Computed values

Li3Pu2Br8 (space group P-1) / HSE06 / calculated bandgap energy: 0.4 eV
CuSnSbSe$_3$ (space group P2$_1$/m, no. 11) / HSE06 / calculated bandgap energy: 0.7 eV
YBi (space group P6$_3$/mmc, no. 194) / HSE06 / calculated bandgap energy: 0.0 eV [measured: YBi (Fm-3m): band gap 0 eV (metallic, no gap)]
LaNb$_2$O$_6$Cl (space group Pnma, no. 62) / HSE06 / calculated bandgap energy: 4.2 eV
BaMgIn$_6$ (space group P4/mmm, no. 123) / r2SCAN / calculated bandgap energy: 0.0 eV
U$_2$Ni$_2$In (space group P4/mbm, no. 127) / r2SCAN / calculated bandgap energy: 0.0 eV
GeSe (space group Imm2, no. 44) / HSE06 / calculated bandgap energy: 1.0 eV [measured: GeSe (Pnma): band gap 1.0 eV (single crystal, optical absorption)]
BaCeAu$_2$Sn$_2$ (space group P$\bar{3}$m1, no. 164) / HSE06 / calculated bandgap energy: 0.0 eV